{"formula": "monoclinic Mg2PBr", "sg": "Cm, No. 8", "case": "under -3% of biaxial strain in the (11-20) plane (on the ordered crystal's own axes)", "xc": "rSCAN", "computed largest spacing between adjacent energy levels near the Fermi level [eV]": 0.686, "computed HOMO-LUMO gap [eV]": 0.686}
{"formula": "zinc-blende AlAs", "sg": "F-43m", "case": "neutral Al vacancy, 32-atom cell", "xc": "HSE06+D3(BJ)", "remark": "doubtful: the moment doesn't fit the electron count, so bands are partly filled on this k-mesh", "computed largest spacing between adjacent energy levels near the Fermi level [eV]": 1.532, "computed HOMO-LUMO gap [eV]": 0.000, "net spin magnetisation per cell [μ_B]": 0.750, "maximum atom-resolved spin moment [μ_B]": 0.082, "observed": "undoped AlAs (F-43m): band gap = 2.16 eV"}
{"formula": "trigonal Ga5AlP6", "sg": "P3m1, No. 156", "case": "neutral Ga-on-P antisite (Ga_P) (site 2 of 6), 36-atom cell", "xc": "PBE", "computed largest spacing between adjacent energy levels near the Fermi level [eV]": 0.491, "computed HOMO-LUMO gap [eV]": 0.000}
{"formula": "zinc-blende BN", "xc": "PW91", "computed largest spacing between adjacent energy levels near the Fermi level [eV]": 4.506, "computed HOMO-LUMO gap [eV]": 4.506, "observed": "band gap = 6.5 eV (cubic)"}
{"formula": "Ge9Si", "sg": "R3m", "xc": "r²SCAN", "computed largest spacing between adjacent energy levels near the Fermi level [eV]": 0.646, "computed HOMO-LUMO gap [eV]": 0.646}
{"formula": "trigonal Mg2SiO4", "sg": "P-3m1, No. 164", "case": "Na on the Mg site (Na_Mg) (site 1 of 2), 12.5% Na", "xc": "HSE06", "computed largest spacing between adjacent energy levels near the Fermi level [eV]": 5.828, "computed HOMO-LUMO gap [eV]": 0.000, "net spin magnetisation per cell [μ_B]": 1, "maximum atom-resolved spin moment [μ_B]": 0.151, "observed": "undoped Mg2SiO4 (forsterite, olivine, Pnma): band gap = 8.8 eV (approximate)"}
{"formula": "trigonal ordered Mg0.5Zn0.5O", "sg": "P3m1, No. 156", "case": "F on the O site (F_O) (next to 1 Mg and 3 Zn), 5.56% F", "xc": "PBE", "computed largest spacing between adjacent energy levels near the Fermi level [eV]": 1.676, "computed HOMO-LUMO gap [eV]": 0.000, "observed": "Mg0.5Zn0.5O (alloy): band gap = 4.5 eV (film)"}
{"formula": "zinc-blende GaN", "case": "neutral vacancy on the Ga sublattice (V_Ga), 32-atom cell", "xc": "HSE06@PBE", "computed largest spacing between adjacent energy levels near the Fermi level [eV]": 1.089, "computed HOMO-LUMO gap [eV]": 0.833, "net spin magnetisation per cell [μ_B]": 3, "maximum atom-resolved spin moment [μ_B]": 0.228, "observed": "undoped GaN (zincblende, F-43m): band gap = 3.3 eV (0 K, direct)"}
{"formula": "rock-salt LiCl", "case": "Mg on the Li site (Mg_Li), 1 in 27", "xc": "PBE0", "computed largest spacing between adjacent energy levels near the Fermi level [eV]": 5.702, "computed HOMO-LUMO gap [eV]": 1.838, "net spin magnetisation per cell [μ_B]": 1, "maximum atom-resolved spin moment [μ_B]": 0.204, "observed": "undoped LiCl (rock salt, Fm-3m): band gap = 9.4 eV (mostly low-temperature values)"}
{"formula": "trigonal ordered GaSe0.5S0.5", "sg": "P-3m1, No. 164", "case": "neutral interstitial Li atom (Li_i), 48-atom cell", "xc": "LDA", "computed largest spacing between adjacent energy levels near the Fermi level [eV]": 0.971, "computed HOMO-LUMO gap [eV]": 0.000}
{"formula": "monoclinic Mg5Zn2O7", "sg": "C2/m, No. 12", "xc": "PBE", "computed largest spacing between adjacent energy levels near the Fermi level [eV]": 2.993, "computed HOMO-LUMO gap [eV]": 2.993}
{"formula": "trigonal InGa3Se3S", "sg": "P3m1, No. 156", "case": "neutral interstitial H atom (H_i), 32-atom cell", "xc": "rev-vdW-DF2", "remark": "doubtful: the moment doesn't fit the electron count, so bands are partly filled on this k-mesh", "computed largest spacing between adjacent energy levels near the Fermi level [eV]": 0.347, "computed HOMO-LUMO gap [eV]": 0.000}
{"formula": "monoclinic Sc4InAl2GaN8", "sg": "P2/m, No. 10", "case": "Si on the Al site (Si_Al), 1 in 4", "xc": "LDA", "computed largest spacing between adjacent energy levels near the Fermi level [eV]": 0.364, "computed HOMO-LUMO gap [eV]": 0.000}
{"formula": "orthorhombic ordered AlP0.75As0.25", "sg": "Amm2, No. 38", "xc": "B3LYP", "computed largest spacing between adjacent energy levels near the Fermi level [eV]": 2.725, "computed HOMO-LUMO gap [eV]": 2.725}
{"formula": "tetragonal ordered Hf0.5Ti0.5O2", "sg": "I41md, No. 109", "case": "Nb on the Ti site (Nb_Ti), 1 in 6", "xc": "PBE", "computed largest spacing between adjacent energy levels near the Fermi level [eV]": 2.365, "computed HOMO-LUMO gap [eV]": 0.000, "observed": "Hf0.5Ti0.5O2 (orthorhombic, Pbcn): optical gap = 3.42 eV (film, as deposited, indirect allowed transition, XPS Hf:Ti 0.48:0.52, optical absorption)"}
{"formula": "stibiocolumbite (SbNbO4)", "case": "Sn on the Sb site (Sn_Sb), 25% Sn", "xc": "HSE06@PBE", "computed largest spacing between adjacent energy levels near the Fermi level [eV]": 1.708, "computed HOMO-LUMO gap [eV]": 1.026, "net spin magnetisation per cell [μ_B]": 1, "maximum atom-resolved spin moment [μ_B]": 0.257, "observed": "undoped SbNbO4 (Pna21): band gap = 3.12 eV (powder)"}